| Formula | Symmetry | Case | Method | Remark | Result | experimental value |
|---|---|---|---|---|---|---|
| AlFeNaH$_6$ | P312 | neutral F interstitial (F$_{\mathrm{i}}$), 72-atom cell | WC | - | net spin magnetic moment per cell 1 μB | - |
| Mo$_2$WNb$_2$S$_{10}$ | Cm | freestanding sheet, 2 layers | rVV10 | - | density of states N(E) averaged over approximately E$_F$ ± 0.2 eV 0.386 states/eV per atom | - |
| Zn8AgSe9 | Cm | middle pair | r²SCAN | doubtful | pair interaction energy E$_{int}$ (negative values indicate attraction) -0.066 eV | - |
| PdMg$_2$ | I4/mcm | (100) surface, 12.6 Å film | HISS | doubtful: it includes the strain energy of another functional's geometry | E$_{surf}$ 1.27 J/m² | - |
| Cr$_4$Lu$_3$LaC$_2$Si$_4$ | Amm2 | - | PET-OMat-S (machine-learned potential) | - | aggregate shear-wave velocity V$_S$ 3.119 km/s; Debye temperature from elastic constants 405.6 K | - |
| Ni$_4$Co$_3$Fe$_2$ | C2/m | - | PBEsol | - | mean atomic volume 10.6 Å^3/atom | - |
| Al$_4$PdSi | R$\bar{3}$m | - | HSE06 | - | density of states N(E) averaged over approximately E$_F$ ± 0.2 eV 0.255 states/eV per atom | - |
| HfRb$_2$F$_6$ | P$\bar{3}$m1 | (11$\bar{2}$0) surface, 6.1 Å film | LDA | doubtful: it includes the strain energy of another functional's geometry | E$_{surf}$ 0.39 J/m² | - |
| CdK$_2$GeO$_4$ | I$\bar{4}$ | - | vdW-DF2 | - | CBM effective mass 0.39 mₑ | - |
| barytocalcite Ba$_{0.5}$Ca$_{0.5}$CO$_3$ | - | O-site P (PO) (site 4 of 4), 1 in 24 | HSE06 | - | unit-cell parameter a 6.592 Å; lattice parameter b 5.283 Å; c lattice constant 8.566 Å; average distance from the impurity site to its closest neighbour 1.750 Å; relative variation of the volume per atom 5.583 % | - |
| Pb$_2$NaO$_6$I | P2$_1$/c | O-site F (FO) (site 3 of 3), 1 in 24 | HSE06 | - | ΔE$_{sub}$ -0.65 eV | - |
| PdRh$_3$Ba$_2$Sb$_4$ | C222 | Sb-site Cd (CdSb) (site 2 of 3), 1 in 12 | r2SCAN+D3(BJ)-ATM | - | density of states N(E) averaged over approximately E$_F$ ± 0.4 eV 0.614 states/eV per atom | - |
| Sr2MgCu3As4 | P-4m2 | - | r2SCAN+rVV10 | - | density of states N(E) averaged over approximately E$_F$ ± 0.4 eV 0.147 states/eV per atom | - |
| Gd$_2$Si$_2$O$_7$ | C2/m | Si-site In (InSi), 1 in 6 | HSE06 | doubtful: it includes the strain energy of another functional's geometry | ΔE$_{sub}$ 8.38 eV | - |
| InTi$_2$Hf$_3$ | Cmmm | - | PBEsol | without LO-TO splitting | top zone-centre optical mode 221 cm-1 | - |
| NiGe | P4/nmm | Ni-site Pt (PtNi), 1 in 16 | PBEsol | - | ΔE$_{sub}$ -0.10 eV | - |
| RhLaMgSi$_2$ | I$\bar{4}$m2 | (100) surface, 8.2 Å film | HISS | - | density of states N(E) averaged over approximately E$_F$ ± 0.2 eV 0.486 states/eV per atom | - |
| MoTaN | R3m | - | BEEF-vdW | doubtful: it includes the strain energy of another functional's geometry | ΔE$_f$ -0.42 eV per atom | - |
| SnTaS$_4$ | P2$_1$/m | freestanding sheet, 2 layers | r2SCAN+D3(BJ) | - | vacuum work function 5.73 eV | - |
| GeSe$_2$ | I$\bar{4}$2d | - | r²SCAN | - | unit-cell parameter a 5.959 Å; c lattice constant 9.535 Å | a = 5.731, c = 9.691 Å (powder X-ray diffraction) |
| MnAsSe$_4$ | - | neutral Mn-site vacancy (VMn) in a sheet, 36-atom cell, from the pure elements | LDA | doubtful: it includes the strain energy of another functional's geometry | E$_f$ 3.85 eV | - |
| PdPtRhNb | I$\bar{4}$m2 | neutral Rh-on-Nb antisite (RhNb), 32-atom cell, from the pure elements | PET-OMat-S (machine-learned potential) | - | E$_f$ 2.00 eV | - |
| Zn$_4$Cd$_3$Te$_7$ | P1 | Cd-site Bi (BiCd) (site 2 of 3), 1 in 6 | r2SCAN+D3(BJ)-ATM | - | calculated maximum gap around the Fermi energy 0.707 eV; calculated electronic gap between occupied and empty levels 0.000 eV | - |
| Pd$_2$Pt$_5$Mg | I4/mmm | (100) surface, 9.7 Å film | BEEF-vdW | doubtful: it includes the strain energy of another functional's geometry | E$_{surf}$ 1.75 J/m² | - |